First-principles data

Crystal  Space group  Case  Functional  Result  experiment
TiIrAl  I4mm  -  MACE-MPA-0 (machine-learned potential)  B_0 170 GPa  -
wurtzite ZnO  -  ε_[0001] = +0.75%, uniaxial  GGA-PBEsol  elastic stiffness constant C33 222.0 GPa; elastic stiffness constant C44 35.12 GPa; elastic strain energy 0.205 meV atom⁻¹; axial stress under uniaxial loading (tensile positive) 1.111 GPa; ν (Hill average) 0.374; aggregate compressional wave velocity V_P 5.894 km s⁻¹  unstrained ZnO (P63mc): Poisson's ratio 0.358 (single crystal); unstrained ZnO (hexagonal (6mm), P63mc): C44 42.5 GPa (single crystal); unstrained ZnO (hexagonal, P63mc): C33 209.5 GPa; unstrained ZnO (hexagonal, point group 6mm, P63mc): longitudinal speed of sound 6400 m/s (single crystal, extensional mode)
CaF2  Fm-3m  -  PET-MAD-S 1.6 (machine-learned potential)  average volume per atom 13 Å3/atom  volume 13.59 Å³/atom (diffraction)
half-Heusler LiGaSi  -  -  PET-OMAD-S (machine-learned potential)  modulus of rigidity (Hill average) 41.59 GPa; Young's modulus (Voigt–Reuss–Hill average) 101.8 GPa; elastic stiffness constant C11 108.2 GPa; elastic stiffness constant C12 37.81 GPa; elastic stiffness constant C44 46.51 GPa; ν (Hill average) 0.223  -